{"compound": "InGaO3 II", "system": "uniaxial strain ε = -2.25% along [11-20]", "measured": "unstrained InGaO3 (P63/mmc): volume = 11.42 Å³/atom (diffraction)", "method": "DFT (LDA)", "volume [Å³ per atom]": 11.3}
{"compound": "Bi4Se3O4", "space_group": "Amm2", "method": "DFT-HSE06", "volume [Å³ per atom]": 19.7}
{"compound": "SeP2O6F2", "space_group": "P-3, #147", "method": "SevenNet-l3i5+D3(BJ) (machine-learned potential)", "remark": "without LO-TO splitting", "highest zone-center phonon frequency [cm⁻¹]": 1005}
{"compound": "Sc3Se2S", "space_group": "Cmcm, #63", "method": "vdW-DF-C09", "density of states within about 0.4 eV of the Fermi level [states/eV per atom]": 0.652, "energy of mixing from ScS and ScSe in the P63/mmc structure [meV/atom]": 7.933}